Calculated properties

| Compound | Space group | System | Theory | Remark | Result | experiment |
|---|---|---|---|---|---|---|
| zinc-blende ZnS | - | - | PBEsol0 | - | calculated E_gap 3.77 eV | band gap 3.6 eV (β, 0 K) |
| monoclinic ordered Sn0.5Si0.5SSe | C2, monoclinic | biaxially strained by +3% in the (001) plane | PBEsol | - | calculated E_gap 1.61 eV | - |
| tetragonal calcium lead titanium oxide CaPbTi2O6 | P4/mmm, tetragonal | - | PBEsol+U | doubtful | conduction-band effective mass 0.67 mₑ | - |
| tungsten sulfide WS2 | - | freestanding sheet | PBE | - | frequency of the lowest Γ-point optical mode (negative values denote imaginary frequencies) 289.9 1/cm | - |
| monoclinic CdMnSeTe | Cm, monoclinic | under uniaxial strain of -0.75% in the [100] direction | PBEsol | - | longest Cd bond length in the first coordination shell 2.805 Å; mean transverse normal strain 0.255 % | - |
| orthorhombic lead tin oxide PbSnO3 | Amm2, orthorhombic | - | SevenNet-0 (machine-learned potential) | - | atomic volume 14.3 Å³/atom | PbSnO3 (Fd-3m): volume 15.39 Å³/atom (diffraction) |
| orthorhombic platinum nickel silicide PtNiSi2 | Pmn21, orthorhombic | - | PET-OMat-S (machine-learned potential) | - | atomic volume 13.8 Å³/atom | - |
| orthorhombic niobium carbide Nb2C | Pnma, orthorhombic | - | LDA | - | calculated E_gap 0.00 eV | NbC0.5 (alloy, orthorhombic): band gap 0 eV (a metal, no gap) |
| tetragonal magnesium tantalum niobium oxide MgTaNbO6 | P-421m, tetragonal | - | r²SCAN | doubtful: it includes the strain energy of another functional's geometry | formation energy -3.04 eV per atom | - |
| Li3Al2 | R-3m | +2.4% biaxial strain in the (11-20) plane | PBE | - | atomic volume 16.8 Å³/atom | - |
| tetragonal strontium hafnium tin oxide Sr2HfSnO6 | P4/mmm, tetragonal | - | PBEsol | - | density 6.956 g/cm³; ⟨d_NN⟩ 2.206 Å; unit-cell parameter a 5.757 Å; unit cell dimension c 4.095 Å; mean first-shell distance ⟨R⟩ for the Sr site 2.880 Å | - |
| CoCl2 | - | sheet, +2.4% biaxial strain in its plane | PBE | doubtful | calculated E_gap 0.46 eV | - |
| trigonal SiO2 | P3121, trigonal | biaxially strained by +2.4% in the (0001) plane | PBE+D3 | - | atomic volume 13.0 Å³/atom | unstrained SiO2 (P3221): volume 12.54 Å³/atom (diffraction) |
| hexagonal zirconium carbide ZrC | P63/mmc, hexagonal | - | PBEsol | - | N(E) within ~0.2 eV of E_F 0.098 states/eV per atom | - |
| rhombohedral lead gallium phosphide PbGa5P4 | R3m, rhombohedral | - | SevenNet-0 (machine-learned potential) | without LO-TO splitting | highest-frequency Γ mode without LO–TO splitting 322 1/cm | - |
| InAlAsSb | R3m | - | PBE | - | formation energy -0.18 eV per atom | - |